Simulation summary

formula  space group  case  theory  remark  result  lab value
stannite-type Cu2CdSnS4  -  neutral cadmium-on-sulfur antisite, cell size N_atoms = 32  LDA  -  computed gap between filled and empty levels 0.000 eV  -
CoNiAl2  P4/mmm  (110) surface, 4.1 Å film  GGA-PBEsol  -  net magnetic moment 0.00 μB per atom  -
TiSnSSe3  Pm, monoclinic  -  PBE+D3(BJ)  -  formation energy -0.74 eV per atom  -
SnSi2Ge3  Cmc21  -  r²SCAN  -  hole mass (harmonic mean over directions) 0.140 m_e; energy of mixing from SiGe and SnGe in the P63mc structure 10.37 meV/atom  -
EuF2  Fm-3m  Y substituting for Eu, 25% Y  LAK  -  density of states within about 0.4 eV of the Fermi level 0.122 states/eV per atom; spin polarisation near the Fermi level 56.47 %; net spin moment of the cell 21.96 μB; largest spin moment on one atom 6.563 μB  -
AlB2-type ZrB2  -  chlorine incorporated on the boron sublattice, 1 out of 16  optB88-vdW  doubtful: it includes the strain energy of another functional's geometry  substitution energy 6.73 eV  -
wurtzite InP  P63mc  -  HSE06@PBE  -  computed band gap 1.14 eV  InP (P63mc): band gap 1.42 eV (nanostructure, 300 K, photoluminescence)
D1a MoNi4  -  -  AM05  -  density of states within about 0.2 eV of the Fermi level 1.071 states/eV per atom  -
Zn2Al3  C2/m, monoclinic  (001)-oriented surface, 6.0 Å thin film  GGA-PBEsol  -  density of states within about 0.2 eV of the Fermi level 0.420 states/eV per atom  -
CsCl-type TlI  -  (110)-oriented surface, 8.9 Å thin film  GGA-PBEsol  -  electron affinity 3.88 eV  TlI (Cmcm): electron affinity 3 eV (p-type)
NbMo  I4_1/amd, tetragonal  -  PET-OMat-S (machine-learned potential)  -  formation energy -0.06 eV per atom  -
Pb2SnS2Se  Cm  (010) surface, 4.3 Å film  SevenNet-0 (machine-learned potential)  -  surface energy 0.12 J/m²  -
GaN  -  neutral nitrogen self-interstitial, cell size N_atoms = 36  PBE+D3  -  net spin moment of the cell 1 μB; largest spin moment on one atom 0.557 μB  -
WGe  P213  (001) surface, 12.5 Å film  GGA-PBE  -  mean distance to the nearest neighbour 2.531 Å; distance between the film's outermost nuclei 11.59 Å; shortest distance between two atoms 2.508 Å  -
YCu2Ge2  I4/mmm  (100) surface, 8.0 Å film  r²SCAN  -  density of states within about 0.2 eV of the Fermi level 0.434 states/eV per atom  -
MgYAg  P-62m, hexagonal  -  r²SCAN  -  lattice constant a 7.707 Å; lattice constant c 4.106 Å; density 5.215 g/cm³; mean distance to the nearest neighbour 2.933 Å; shortest distance between two atoms 2.789 Å  a = 7.661, c = 4.138 Å